compound	symmetry	case	functional	remark	result	experiment
Ti₂CaSrO₆	Fm3̄m	-	HSE03	-	calculated energy gap 3.06 eV	-
AlIn₄BPAs₅	Cm	-	PET-MAD-S 1.6 (machine-learned potential)	-	B0 65 GPa	-
ReSnSe₄	P3̄m1	at 1.5 gigapascals	rev-vdW-DF2	-	lattice constant a 3.678 Å; c 11.48 Å; mass per unit volume 7.668 g cm⁻³; average nearest-neighbor distance ⟨dNN⟩ 2.624 Å; shortest center-to-vertex distance in the Sn coordination polyhedron 2.693 Å; longest Sn bond length in the first coordination shell 2.693 Å	-
In₂SbAs	Cm	ordered, space group R3m	PBE+D4	-	calculated energy gap 0.00 eV	InAs0.50Sb0.50 (alloy, zinc blende, F-43m): band gap 0.11 eV (film, 5 K, magneto-infrared transmission)
GaInZn₃O₆	R3m	[0001] axis strained uniaxially by +3%	PET-MAD-S 1.6 (machine-learned potential)	-	volume 11.9 Å^3/atom	-
B2 MgPd	-	-	DFT-r2SCAN	-	mass per unit volume 6.914 g cm⁻³; average nearest-neighbor distance ⟨dNN⟩ 2.732 Å; lattice constant a 3.155 Å; ⟨dNN⟩ (Mg site, 8-fold coordination) 2.732 Å	a = 3.17 Å (B2)
NiPdFe₆	P4/mmm	-3% equibiaxial strain in (001)	EAM (force field)	doubtful: it relaxed to a cell whose proportions differ from the given one's by over 8%	energy relative to the unstrained structure 9.995 meV per atom; avg. in-plane stress (+ = tension) -4.131 GPa	-
Ti₃ZrSe₈	C222	-	DFT (LDA)	-	DOS near EF (about ±0.4 eV) 0.412 states/eV per atom	-